Calculated properties

compound; space group; case; observed; functional; theoretical smallest valence-to-conduction band gap at the same k-point [eV]
orthorhombic Al2PAs; Pmc2_1, no. 26; -; -; HSE; 2.497
orthorhombic Y3GaO6; Cmc2_1, no. 36; P = 4 GPa; Y3GaO6 (Cmc21) at ambient pressure: band gap = 5.49 eV (powder, UV-visible absorption); r²SCAN; 4.646
AlB2N3; Cmc21; +3% biaxial strain in the (001) plane; -; TASK; 5.476
monoclinic magnesium tungstate; C2/c, no. 15; -; MgWO4 (wolframite, monoclinic, P2/c): band gap = 4.06 eV; GW (G0W0@HSE06); 6.319
rhombohedral titanium(IV) nitride; R-3m, no. 166; -; -; HSEsol; 0.484
tetragonal Cs2MgH4; I4/mmm, no. 139; -; -; sX-LDA; 3.710
rhombohedral MgCd4SSe4; R3m, no. 160; -; -; DFT-LDA; 0.652
trigonal AlPSiS; P3m1, no. 156; -; -; PBEsol0; 3.399
cubic PbZn3S4; P-43m, no. 215; -; -; r²SCAN; 2.151
MgIn2S4; I-42m; -; -; HSE; 2.768
trigonal CdSnSeO6; P312, no. 149; -; -; HSE; 3.326
tetragonal yttrium oxyfluoride; P4/nmm, no. 129; applied [110]–[001] shear of +1.5%; unstrained YOF (R-3m): band gap = 7.2 eV (powder); HSE; 6.881
monoclinic AuCdAlTe3; Cm, no. 8; -; -; HSE; 0.740
trigonal Al2AsSb; P3m1, no. 156; P = 1.5 GPa; -; HSE; 1.043
InAl4SbAs4; R3m; -; -; r²SCAN; 1.066
tetragonal magnesium telluride; P4_2/mnm, no. 136; -; MgTe (F-43m): band gap = 3.5 eV (quoted in the Experimental column of Table 1); B1WC; 3.322